Simulation summary

Calculations on Ag2CaS2 [I4/mmm, tetragonal] with MS1 yield a cell volume per atom of 20.3 Å³ per atom.

With DFT-r2SCAN, we obtain for NiMo3 [Pm-3n, cubic] a cell volume per atom of 14.3 Å³ per atom.

With PET-MAD-S 1.6 (machine-learned potential), we obtain for AuRaTeF [P4/nmm, tetragonal] (remark: doubtful: it relaxed to a cell whose proportions differ from the given one's by over 8%) a cell volume per atom of 26.3 Å³ per atom.

With WC, we obtain for AgMg2BaSi [I4mm, tetragonal] a cell volume per atom of 24.6 Å³ per atom.

With AM05, we obtain for MgPb4S5 [R-3m, rhombohedral] (under 2 GPa pressure) a cell volume per atom of 23.4 Å³ per atom.

Calculations on V3Ta2 [Fmmm, orthorhombic] with MACE-MPA-0 (machine-learned potential) yield a cell volume per atom of 15.6 Å³ per atom.

With DFT-r2SCAN, we obtain for NiCo3Si8 [Pm-3m, cubic] ((110) plane strained biaxially by +4.5%) a cell volume per atom of 13.2 Å³ per atom.

With rVV10, we obtain for NbMoS2Se2 [Amm2, orthorhombic] a cell volume per atom of 20.7 Å³ per atom.

With DFT-r2SCAN, we obtain for CuPS3 [P42/mnm] (at 8 GPa) a cell volume per atom of 17.5 Å³ per atom.

With DFT-PBEsol, we obtain for Au3Sr2Si [Pmm2, orthorhombic] a cell volume per atom of 23.9 Å³ per atom.

With DFT-PBEsol, we obtain for InLaGe2 [P-3m1, trigonal] a cell volume per atom of 24.3 Å³ per atom.

In experiments on unstrained TaInO4 (P2/c), the volume is 11.98 Å³/atom (diffraction). With DFT-PBEsol, we obtain for wolframite TaInO4 [P2/c, monoclinic] (under uniaxial strain of -0.5% in the [010] direction) a cell volume per atom of 12.0 Å³ per atom.

With DFT-r2SCAN, we obtain for Sn3SeTeS [C2, monoclinic] (remark: doubtful: the cells may differ in a second way, such as a distortion that only some of them made, so their differences needn't come from the stated change) a cell volume per atom of 28.7 Å³ per atom.

With DFT-HSE06, we obtain for Cu2SiS3 [Cmc21, orthorhombic] (under uniaxial strain of +1% in the [100] direction) a cell volume per atom of 17.9 Å³ per atom.

With MACE-MPA-0+D3(BJ) (machine-learned potential), we obtain for antiperovskite SnSr3O (under uniaxial strain of -0.8% in the [001] direction) a cell volume per atom of 26.4 Å³ per atom.

With HISS, we obtain for AgPd2Hf [I4/mmm, tetragonal] a cell volume per atom of 16.5 Å³ per atom.